According to MN15-L, ordered Ge0.8Si0.2 (R3m, No. 160) has a calculated E_gap of 0.8 eV. Experimentally, Ge0.8Si0.2 (alloy, Fd-3m) has a band gap of 0.86 eV (single crystal). According to vdW-DF-cx, GaAl2P2Sb (I-4m2) (remark: without LO-TO splitting) has a highest optical phonon frequency at Γ of 413 1/cm. According to DFT (r2SCAN), AlGa3NAs3 (Pm) has a calculated density of 5.098 g/cm^3, a mean nearest-neighbour distance of 2.192 Å, a lattice parameter a of 5.282 Å, a lattice constant b of 3.816 Å, a cell length c of 7.676 Å and a β (conventional cell) of 90.25 °. At the DFT-PBEsol level, SnHf5Se12 (F222, No. 22) shows an enthalpy of formation of -1.1 eV atom⁻¹. According to DFT (r2SCAN), L12 Pt3Zn (remark: doubtful) has a density of electronic states g(E) within roughly 0.2 eV on either side of the Fermi level of 0.910 states/eV per atom and an average v_F of 4.115 10⁵ m/s. At the DFT (r2SCAN) level, HfTi4Mn (C2/m) (-3.6% biaxial strain in the (001) plane, other dimensions held) shows a mean nearest-neighbour distance of 2.492 Å, a shortest Hf–X distance (X in the first shell) of 2.729 Å and a maximum first-shell bond length around hafnium of 3.080 Å. At the PET-OMat-S (machine-learned potential) level, ZnCa3 (Pm-3m, No. 221) shows an atomic volume of 33 Å³/atom. At the PET-OMat-S (machine-learned potential) level, Ni6VTa (Cmmm, No. 65) shows an incompressibility of 209 GPa. According to MACE-MPA-0 (machine-learned potential), normal spinel magnesium aluminate (uniaxial strain ∥ [111]: -1.2%) has an atomic volume of 10 Å³/atom. Experiment gives unstrained MgAl2O4 (Fd-3m) a volume of 9.87 Å³/atom (diffraction). According to DFT (r2SCAN), Zr2Sc8CdMg (I4/mmm, No. 139) (biaxial ε_∥ = -0.8%, (110) plane) has a density of electronic states g(E) within roughly 0.4 eV on either side of the Fermi level of 1.310 states/eV per atom, a ΔE vs. the undeformed cell of 1.172 meV/atom and an average in-plane normal stress (+ tensile, − compressive) of -1.049 GPa. According to DFT-PBEsol, AgBO2 (I-42d) has a shear modulus (VRH average) of 83.57 GPa, a Hill-averaged Young's modulus of 221.1 GPa, a single-crystal elastic constant C11 of 339.1 GPa, a single-crystal elastic constant C12 of 137.2 GPa and a single-crystal elastic constant C13 of 164.1 GPa. At the r2SCAN+SOC level, Li7Sb (P-6m2, No. 187) shows an atomic volume of 19 Å³/atom. At the r2SCAN+rVV10 level, TlSiTe3 (C2/m) shows a ⟨d_NN⟩ (Tl site, 6-fold coordination) of 3.096 Å. At the SevenNet-l3i5 (machine-learned potential) level, Sn2Ge2S3Se (Cm, No. 8) (remark: doubtful: it relaxed to a cell whose proportions differ from the given one's by over 8%) shows a shear modulus (VRH average) of 12.93 GPa, a Hill-averaged Young's modulus of 34.11 GPa, a Poisson's ratio (Hill) of 0.320, an isotropic aggregate V_P of 3.227 km s⁻¹, a polycrystalline transverse sound velocity of 1.662 km s⁻¹ and a Debye temperature from elastic constants of 190.1 K. According to r2SCAN+rVV10, PtS6F2 (C2/m, No. 12) has a ⟨d_NN⟩ (Pt site, 2-fold coordination) of 1.968 Å. According to HSE06+BSE, GaAlSrGe2O8 (P3, No. 143) has an E_b (lowest direct exciton) of 0.844 eV, a photon energy of the first optically allowed exciton resonance of 4.555 eV and a refractive index n at 589 nm with electron-hole interaction of 1.736.